Compound  Space group  System  measured  Functional  Remark  Computed band gap [eV]
WCu4Al3  -  (110) film, about 8 Å thick, with Ta for the outermost Al  -  rev-vdW-DF2  -  0.00
Ga1 Ta1 V1  Imma, no. 74  -  -  DFT-HSE06  -  0.00
Mg1 Ni1 O3  R-3, no. 148  -  -  DFT-HSE06  -  3.10
Mo6 Ta1  R-3m, no. 166  -  -  vdW-DF2  -  0.00
(110)-oriented Ag1 Au1 Hf1 surface  P4/mmm, no. 123  thickness t = 9.9 Å  -  SOGGA  -  0.00
(110)-oriented Pt5 Ru3 surface  P4/mmm, no. 123  thickness t = 3.8 Å  -  DFT (LDA)  -  0.00
ScZr2Zn3  P4/mmm  -  -  HSE12s  -  0.00
Cr1 K1 Na2 O4  I-42m, no. 121  -  -  DFT-HSE06  doubtful  2.14
B1 Mo1 Ta1  -  (001)-oriented slab, slab thickness of about 8 Å, indexed in the ordered cell, Mo atoms nearest the surface replaced with Re  -  DFT-r2SCAN  -  0.00
(101)-oriented Al2 Mo1 Ru3 surface  P4/mmm, no. 123  thickness t = 8.5 Å  -  DFT-r2SCAN  -  0.00
(100)-oriented Ag2 I4 Te1 surface  I4/m, no. 87  thickness t = 16.0 Å  -  DFT (LDA)  -  1.02
SrY2F8  C2/m  -  -  DFT-HSE06  -  9.41
scheelite LuVO<sub>4</sub>  -  -  LuVO4 (I41/amd): band gap = 3.76 eV (optical absorption)  r2SCAN+rVV10  -  2.93
Al1 As2 B2 P1  Imm2, no. 44  -  -  DFT-PBEsol  -  0.50
AuF2  Cmce  -  -  SOGGA  -  0.00
As1 Ge2 Pd6  P-62m, no. 189  -  -  rMS-RPBEl  -  0.00
(010)-oriented Br1 Ca1 I2 Rb1 surface  P2<sub>1</sub>/m, no. 11  thickness t = 9.2 Å  -  DFT (LDA)  -  3.39
Au1 La1  -  (001)-oriented slab, approx. thickness 9 Å, Ag instead of the outermost Au  -  DFT-PBEsol  -  0.00
(001)-oriented Nb1 O4 Ru1 surface  P-42<sub>1</sub>m, no. 113  thickness t = 11.5 Å  -  HISS  doubtful  0.77
Co2 Eu1 Si2  I4/mmm, no. 139  -  band gap = 0 eV (a metal, no gap)  DFT-PBEsol  -  0.00
(110)-oriented Mg1 Rh2 Si1 surface  Fm-3m, no. 225  thickness t = 6.3 Å  -  r2SCAN+D3(BJ)  -  0.00
(001)-oriented Al1 Au4 surface  P2<sub>1</sub>3, no. 198  thickness t = 3.5 Å  bulk Al1 Au4 (P213): band gap = 0 eV (a metal, no gap)  DFT-r2SCAN  -  0.00
Br6 Cu2 Sn1  R-3, no. 148  atomically thin sheet, 2 monolayers  -  HSE06+D3  -  1.71
Ga1 In2 O6 Sc1  R3, no. 146  -  -  GW (G0W0 from PBE)  -  3.76